{"formula": "orthorhombic AlGa₂As₃(010) slab", "sg": "Imm2", "case": "18.3 Å thick film", "xc": "HSE06@PBE", "calculated smallest direct gap [eV]": 1.685}
{"formula": "rhombohedral Zn₃Cd₂S₃Se₂(112̄0) slab", "sg": "R3m", "case": "7.9 Å thick film", "xc": "LAK", "calculated smallest direct gap [eV]": 2.719}
{"formula": "trigonal MoSSe", "sg": "P3̄m1", "xc": "PBE0@PBE", "calculated smallest direct gap [eV]": 2.741}
{"formula": "monoclinic Mo₂S₃Se", "sg": "Cm", "case": "atomically thin sheet, 1L", "xc": "DFT (LDA)", "calculated smallest direct gap [eV]": 1.617}
{"formula": "HfZrSn2S8", "sg": "Pm", "case": "sheet, 1 layer", "xc": "r2SCAN+D3(BJ)", "calculated smallest direct gap [eV]": 1.881}
{"formula": "Cu2O", "sg": "Pn-3m", "case": "(111) surface, 9.7 Å film", "lab value": "bulk Cu2O (Pn-3m): band gap = 2.02 eV", "xc": "DFT-HSE06", "calculated smallest direct gap [eV]": 1.924}
{"formula": "orthorhombic GeSiO₄(010) slab", "sg": "Cmmm", "case": "6.1 Å thick film", "xc": "DFT-PBE", "calculated smallest direct gap [eV]": 2.395}
{"formula": "hexagonal ZrSiC₂", "sg": "P6₃mc", "xc": "HSE06@PBE", "calculated smallest direct gap [eV]": 1.663}
{"formula": "orthorhombic Hg₃CdMgS₅(100) slab", "sg": "Imm2", "case": "4.1 Å thick film", "xc": "DFT-PBEsol", "calculated smallest direct gap [eV]": 1.546}
{"formula": "orthorhombic ZnGeN2", "sg": "Pna21", "case": "(100) surface, 13.8 Å film", "lab value": "bulk ZnGeN2 (Pna21): band gap = 3.2 eV (powder, diffuse reflectance at room temperature)", "xc": "HSE06@PBE", "calculated smallest direct gap [eV]": 2.175}
{"formula": "α-CaGe₂(112̄0) slab", "case": "8.0 Å thick film", "xc": "PBE+D3(BJ)", "calculated smallest direct gap [eV]": 0.565}
{"formula": "tetragonal GaPO₄(100) slab", "sg": "I4̄", "case": "7.4 Å thick film", "lab value": "bulk GaPO4 (P3121): band gap = 7.1 eV", "xc": "DFT-HSE06", "calculated smallest direct gap [eV]": 5.035}
{"formula": "beta-TaNO", "sg": "P21/c", "lab value": "smallest direct gap = 2.67 eV (powder, optical)", "xc": "PBE0@PBE", "calculated smallest direct gap [eV]": 4.175}
{"formula": "wurtzite MgO", "sg": "P63mc", "case": "(10-10) surface, 11.4 Å film", "lab value": "bulk MgO (cubic, Fm-3m): band gap = 7.5 eV", "xc": "DFT-HSE06", "calculated smallest direct gap [eV]": 4.500}
{"formula": "ZnSiO3", "sg": "C2/m", "case": "(100) surface, 10.0 Å film", "xc": "DFT-PBE", "calculated smallest direct gap [eV]": 1.593}
{"formula": "trigonal GaInS₂", "sg": "P3̄m1", "case": "atomically thin sheet, 1L", "xc": "HSEsol", "calculated smallest direct gap [eV]": 3.002}